Computed values

Calculations on PtSe$_{4}$Sn (space group C2/m) (+1.2% biaxial strain parallel to (100)) with PBE+D3(BJ) yield a longest Se–X distance (X = first-shell neighbor) of 2.729 Å and an ε$_{⊥}$ (normal to the (100) plane) of -2.437 %. With vdW-DF-cx, we obtain for ordered MnAs$_{0.25}$P$_{0.75}$ (space group P$\bar{6}$m2) (remark: doubtful: it includes the strain energy of another functional's geometry) an enthalpy of formation of -0.4 eV per atom. Calculations on KLaTi2O6 (space group P4/mmm) with DFT (LDA) yield a unit-cell edge length a of 3.849 Å, a cell length c of 7.743 Å, a mass per unit volume of 5.353 g/cm³, an average nearest-neighbour interatomic distance of 2.072 Å, a distance from oxygen to the closest atom in its first coordination shell of 1.883 Å and a longest O–X distance (X = first-shell neighbor) of 1.989 Å. With PW91, we obtain for CsCl-type ruthenium monosilicide (+3% biaxial strain parallel to (110)) an E$_{strain}$ of 24.00 meV per atom and an average in-plane stress (tensile positive) of 9.759 GPa. Calculations on Cd$_{4}$Mg$_{3}$SeTe$_{6}$ (space group Cm) (+1% biaxial strain parallel to (001)) with DFT-PBEsol yield a mean atomic volume of 33 Å³/atom. With WC, we obtain for ordered Ge$_{0.2}$Si$_{0.8}$C (space group I$\bar{4}$m2) (uniaxially strained by -2.4% along [110]) a computed energy band gap of 1.0 eV. With AM05, we obtain for Cl1 P1 Sc2 (space group No. 69) (under 9 GPa) a computed energy band gap of 0.0 eV. With DFT-PBEsol, we obtain for O$_{6}$SnSr$_{2}$Ti (space group I4/m) a mass per unit volume of 5.805 g/cm³, an average nearest-neighbour interatomic distance of 2.092 Å, a unit-cell edge length a of 5.585 Å, a cell length c of 8.030 Å and an average distance from the Ti site to its 6 nearest neighbors of 1.955 Å. With RPBE, we obtain for MgSSeZn (space group R3m) an elastic tensor component C$_{33}$ of 91.73 GPa and an elastic tensor component C$_{44}$ of 16.03 GPa. Calculations on ordered Si$_{0.5}$Sn$_{0.5}$ (space group P3m1) with DFT-r2SCAN yield a N(E$_{F}$) of 0.169 states/eV per atom. With DFT-PBE, we obtain for ordered RuGe$_{0.25}$Si$_{0.75}$ (space group R3) a mean atomic volume of 14 Å³/atom. With LAK, we obtain for magnesium germanium nitride (space group P3m1) (remark: without LO-TO splitting) an ω$_{max}$(Γ) of 834 cm⁻¹. Calculations on a nanosheet of SSeZr (at the lattice parameters of PtSSe) with HSE06@PBE yield an electron affinity χ of 4.8 eV. With EAM (force field), we obtain for purple plague (AuAl$_{2}$) (space group Fm$\bar{3}$m) (uniaxially strained by -1.6% along [001]) a lowest zone-center optical phonon frequency (negative if imaginary) of 161.5 cm⁻¹. With rSCAN, we obtain for cubic perovskite SRO a density of electronic states g(E) within roughly 0.2 eV on either side of the Fermi level of 0.227 states/eV per atom, a spin polarization near the Fermi level of -61.56 % and a largest local spin magnetic moment μ$_{spin}$ of 1.486 Bohr magnetons. In experiments on SrRuO3 (Pnma), the ordered moment is 1.4 μB (for Ru, at a low temperature, by neutron diffraction, on a powder). With SevenNet-0 (machine-learned potential), we obtain for BaO$_{9}$Sn$_{3}$Sr$_{2}$ (space group P4/mmm) a mean atomic volume of 14 Å³/atom.